According to PBE, urea (CH4ON2) (P-42_1m, #113) has a volume of 9.9 Å^3/atom. As measured, it has a volume of 9.11 Å³/atom (293 K, diffraction).

At the r2SCAN level, niobium cobalt antimonide (Nb4Co5Sb5) (I-4, #82) shows a ΔHf of -0.37 eV atom⁻¹.

At the r2SCAN level, sodium scandium hafnium oxide (NaScHfO4) (Amm2, #38) shows a magnetic moment of 0.00 μB per atom.

According to r2SCAN+rVV10, lanthanum iodide (R-3, #148) has a volume of 47.4 Å^3/atom.

According to r2SCAN+rVV10, RbAuSeS (Cmmm, #65) has a ρ of 5.96 g/cm^3, an E_compound − E_competing phases of 5 meV atom⁻¹ and an energy of cohesion of 3.29 eV atom⁻¹.

According to r2SCAN, chlorine pentafluoride (I4, #79) has a ΔHf of -0.66 eV atom⁻¹.

At the r2SCAN level, vanadium manganese hydride (VMnH4) (P4/mmm, #123) shows a volume of 6.7 Å^3/atom.

At the r2SCAN+U fit to orders level, thallium iron fluoride (TlFeF3) (Cmmm, #65) shows a magnon band width W_mag (fit to spin configurations) of 17 meV, a Curie–Weiss temperature ΘCW from exchange parameters fitted to magnetic orderings of -142 K, a magnon velocity from energy mapping of 6.2 km s⁻¹ and a T_N^MF (total-energy mapping) of 129 K.